DFT results

We ran MACE-MPA-0 (machine-learned potential) on CrIr5 (Cmmm) and found that its cell volume per atom is 14.2 Å3/atom.
In the lab, Cs2P3 (Fmmm) shows a volume of 35.29 Å³/atom (diffraction). When Cs2P3 (Fmmm) is calculated with HSE06 hybrid DFT, the cell volume per atom is 36.6 Å3/atom.